Calculated properties

| formula | symmetry | theory | result | observed |
|---|---|---|---|---|
| TaNbSe2Te2 | No. 156 | r2SCAN+D3(BJ) | calculated density 7.686 g/cm³; mean NN distance 2.662 Å; a-axis lattice constant 3.566 Å; length of lattice vector c 13.48 Å; mean bond length at the Se site for 3-fold coordination 2.593 Å | - |
| half-Heusler DyPtBi | - | DFT (PBE) | calculated density 12.08 g/cm³; mean NN distance 2.935 Å; a-axis lattice constant 6.779 Å; mean bond length at the Dy site for 4-fold coordination 2.935 Å | a = 6.644 Å (single crystal) |
| NaAuO | No. 67 | DFT (PBEsol) | calculated density 7.066 g/cm³; mean NN distance 2.061 Å; a-axis lattice constant 6.901 Å; unit cell dimension b 7.533 Å; length of lattice vector c 4.266 Å; mean bond length at the Na site for 2-fold coordination 2.202 Å | - |
| PdCoSi2 | Pmc21 | DFT (PBE) | calculated density 6.922 g/cm³; mean NN distance 2.321 Å; a-axis lattice constant 3.246 Å; unit cell dimension b 6.072 Å; length of lattice vector c 5.391 Å; mean bond length at the Pd site for 12-fold coordination 2.746 Å | - |